Calculated properties

CAM-B3LYP predicts that EuMg<sub>2</sub>Sb<sub>2</sub> [P-3m1] (r2SCAN+rVV10 optimized structure) has a computed minimum direct band gap of 4.41 eV.
In the lab, ZrSe3 (P21/m) shows a volume of 23.89 Å³/atom (diffraction). LAK gives zirconium triselenide (ZrSe<sub>3</sub>) [P2<sub>1</sub>/m] a V/N of 26.0 Å³/atom.
vdW-DF-cx gives shandite-type Co<sub>3</sub>Sn<sub>2</sub>S<sub>2</sub> an enthalpy of formation of -0.42 eV/atom.
In experiments on Ba4Ge3S9Cl2 (P63), a = 9.82, c = 12.054 Å (hexagonal). optB88-vdW predicts that Ba<sub>4</sub>Ge<sub>3</sub>S<sub>9</sub>Cl<sub>2</sub> [P6<sub>3</sub>] has an a-axis lattice constant of 9.835 Å and a cell parameter along the c axis of 12.079 Å.
Experimentally, Fe (Im-3m) has a longitudinal speed of sound of 5950 m/s (298 K, electrolytic iron), a transverse speed of sound of 3.29 km/s (298 K, isotropic medium value) and a Debye temperature of 470 K (α (bcc), ferromagnetic). PBE+D3 predicts that ferrite (elemental iron) has a longitudinal sound speed of 6.42 km/s, a transverse sound speed c<sub>T</sub> of 3.44 km/s and a Debye temperature (Θ<sub>D</sub>) of 511 K.
LAK gives MoPt2-type VPt<sub>2</sub> a spin magnetic moment of V of 1.35 μ_B.
When Y2O3 (Ia-3) is measured, the longitudinal speed of sound is 6.876 km/s (polycrystal, 99.99% dense, ultrasonic pulse-echo), the transverse speed of sound is 3.67 km/s (polycrystal, 99.99% dense, ultrasonic pulse-echo) and the Debye temperature is 451 K. LDA predicts that cubic yttrium sesquioxide [Ia-3] has a longitudinal sound speed of 6.89 km/s, a transverse sound speed c<sub>T</sub> of 3.58 km/s and a Debye temperature (Θ<sub>D</sub>) of 490 K.
Experiment gives Sb2Te3 (R-3m) a = 4.25, c = 30.3 Å (tetradymite, 298 K). rVV10 gives α-diantimony tritelluride an a-axis lattice constant of 4.395 Å and a cell parameter along the c axis of 30.809 Å.
Experimentally, MgF2 (P42/mnm) has a bulk modulus of 97.1 GPa (rutile, single crystal, 298 K, isothermal, high-pressure X-ray diffraction). HSE06 gives rutile magnesium difluoride a bulk modulus of 101 GPa.
OFR2 predicts that C15 LuRh2 [Fd-3m] has a magnetic moment per atom of 0.00 Bohr magnetons per atom.
Experimentally, Mo2N (I41/amd) has a = 4.2, c = 8 Å (diffraction). rVV10 gives β-dimolybdenum nitride an a-axis lattice constant of 4.296 Å and a cell parameter along the c axis of 8.074 Å.
Experiment gives Sb5O7I (P21/c) a volume of 19.20 Å³/atom (diffraction). vdW-DF2 gives alpha-Sb<sub>5</sub>O<sub>7</sub>I a V/N of 22.0 Å³/atom.
When MgO (Fm-3m) is measured, a = 4.211 Å (fcc, 298 K). PBE0 predicts that B1 magnesium monoxide has an a-axis lattice constant of 4.202 Å.
In the lab, CoCO3 (R-3c) shows a volume of 9.37 Å³/atom (diffraction). PBE0 gives calcite-type cobaltous carbonate a V/N of 9.4 Å³/atom.
Measurements on ZnGeP2 (I-42d) find a volume of 20.05 Å³/atom (diffraction). r²SCAN predicts that chalcopyrite ZnGeP2 [I-42d] has a V/N of 19.9 Å³/atom.
PBE0 gives cubic trisilver phosphate a computed minimum direct band gap of 2.65 eV.
In experiments on ZnSb2O6 (P42/mnm), the band gap is 3.31 eV (single crystal, 295 K, UV-vis absorption edge). SCAN gives trirutile zinc antimonate a computed energy gap of 1.53 eV.
In experiments on Sb2Se3 (Pnma), the smallest direct gap is 1.17 eV (orthorhombic, 298 K). r²SCAN0 predicts that orthorhombic diantimony triselenide has a computed minimum direct band gap of 2.39 eV.
As measured, LaGaO3 (Pnma) has a band gap of 4.4 eV. HSE06 gives orthorhombic LaGaO3 [Pnma] a computed minimum direct band gap of 5.56 eV.
r²SCAN+U+rVV10 with independent particles and r²SCAN+U+rVV10's gap, at 589 nm gives orthorhombic CuGeO3 [Pmma] (on the r2SCAN+U+rVV10 structure) an index of refraction (n) of 2.07 and a birefringence magnitude of 0.210.
r²SCAN+D4 gives K<sub>3</sub>NaSn<sub>3</sub>Se<sub>8</sub> [P4/nbm] an enthalpy of formation of -0.91 eV/atom.
Experiment gives Mo3Si (Pm-3n) a = 4.893 Å (Cr3Si type). r²SCAN predicts that A15 Mo3Si [Pm-3n] has an a-axis lattice constant of 4.885 Å.
GGA-PBE gives Ti<sub>2</sub>AlC MAX phase [P6<sub>3</sub>/mmc] a stiffness matrix element C33 of 270 GPa, a stiffness matrix element C44 of 109 GPa and a stiffness matrix element C66 of 120 GPa.
In the lab, Zn2In2S5 (R3m) shows a = 3.85, c = 46.27 Å (diffraction). PBE+D3 gives Zn<sub>2</sub>In<sub>2</sub>S<sub>5</sub> [R3m] an a-axis lattice constant of 3.871 Å and a cell parameter along the c axis of 45.413 Å.